Calculated properties

Crystal; Symmetry; System; Theory; Result; experiment
MoS₂TaTe₂; -; 2D sheet; DFT-PBEsol; mean density of states in a window of roughly ±0.2 eV centred on EF 0.635 states/eV per atom; -
cubic MoO₃Sr; Pm3̄m; -; PET-MAD-S 1.6 (machine-learned potential); "polycrystalline longitudinal sound velocity 6.697 km s⁻¹; polycrystalline transverse sound velocity 3.545 km s⁻¹; ΘD (elastic) 508.1 K"; Debye temperature 510 K (polycrystal, 89% dense, from elastic constants, ultrasonic pulse-echo sound speeds)
Hf2TiRuN4; Pmmm; at 4 GPa; DFT (LDA); mean density of states in a window of roughly ±0.2 eV centred on EF 0.473 states/eV per atom; -
LuNi4P2; P42/mnm; +1.5% biaxial strain in the (100) plane, other dimensions held; MACE-MPA-0 (machine-learned potential); "energy relative to the unstrained structure 6.344 meV per atom; mean in-plane stress σ∥ (positive = tensile) 5.151 GPa"; -
EuH2; Pnma; -; DFT-r2SCAN; net magnetization 2.33 μ_B/atom; -
trigonal CrN₂W; P3̄m1; lattice fixed to that of WMoN₂; DFT-PBE; "average distance from each atom to its closest neighbor 2.161 Å; ⟨dNN⟩ (Cr site, 6-fold coordination) 2.136 Å"; -
MnPt2Ni9; P-3m1; -; SevenNet-l3i5 (machine-learned potential); bulk modulus B 196 GPa; -
tetragonal MgO₄Pb₃; I4mm; +1.5% (001) biaxial strain; HSEsol; calculated smallest valence-to-conduction band gap at the same k-point 3.028 eV; -